{"formula": "lithium thiophosphate (Li3PS4)", "sg": "I-42m, tetragonal", "case": "using the Li3PSe4 cell parameters", "xc": "LDA", "minimum optical phonon frequency ω_min at the Γ point (imaginary modes negative) [cm-1]": 98.14, "mean electronic dielectric constant ε∞": 4.122, "isotropically averaged refractive index n(λ → ∞)": 2.030, "double refraction (ne − no)": 0.046}
{"formula": "Heusler NbRu2Al", "case": "under biaxial strain of +1% in the (001) plane", "xc": "rev-vdW-DF2", "average volume per atom [Å3/atom]": 14.8, "experiment": "unstrained NbRu2Al (Fm-3m): volume 14.43 Å³/atom (diffraction)"}
{"formula": "MgScNS", "sg": "P4/mmm, tetragonal", "xc": "r2SCAN", "maximum zone-centre phonon frequency ω_max of the modelled cell [cm-1]": 504.9}
{"formula": "AgCdAlTe3", "sg": "Cm, monoclinic", "xc": "PBEsol+U", "calculated energy band gap [eV]": 0.45}
{"formula": "CsBeBrCl2", "sg": "Cc, monoclinic", "xc": "HSE06", "remark": "doubtful: it includes the strain energy of another functional's geometry", "ΔE_mix vs. Cmc21 CsBeCl3 and Cmc21 CsBeBr3 [meV atom⁻¹]": -0.246}
{"formula": "Sr3Ca3As4P2", "sg": "P-62m, hexagonal", "xc": "HISS+SOC", "calculated energy band gap [eV]": 0.94}
{"formula": "monoclinic zirconium dioxide", "sg": "P2_1/c, monoclinic", "xc": "PBEsol", "average volume per atom [Å3/atom]": 11.6, "experiment": "volume 11.73 Å³/atom (298 K, diffraction)"}
{"formula": "ZrV2GaN", "sg": "Cmcm, orthorhombic", "xc": "r2SCAN", "V–neighbour distance averaged over the 2 closest atoms [Å]": 2.015}
{"formula": "MgCd2ZnS4", "sg": "Pm, monoclinic", "xc": "SevenNet-0 (machine-learned potential)", "shear modulus (VRH average) [GPa]": 19.46, "E_VRH [GPa]": 52.26, "Poisson's ratio νH in the Hill approximation": 0.343, "polycrystalline P-wave velocity [km/s]": 4.596, "transverse sound velocity vt of the polycrystalline aggregate [km/s]": 2.250, "Debye temperature ΘD from the average sound velocity [K]": 261.2}
{"formula": "SrZn2O3", "sg": "Immm, orthorhombic", "xc": "r2SCAN", "formation energy per atom [eV/atom]": -2.09}
{"formula": "LiNbO3-type ZnTiO3", "sg": "R3c", "xc": "PBEsol+DMFT", "largest long-lived d-shell local moment in the paramagnetic state [μ_B]": 0.000, "largest instantaneous d-shell moment m_inst [μ_B]": 1.168}
{"formula": "MgSc2HfN4", "sg": "P2/m", "case": "+3% uniaxial strain along [100]", "xc": "PBEsol", "average volume per atom [Å3/atom]": 11.3}